Ba4SiAs4 (P-43n): calculated and measured properties

### Volume
| source | value | notes |
|---|---|---|
| r²SCAN+rVV10 | 32.86 Å³/atom | calculated |
| measured | 32.73 Å³/atom | diffraction |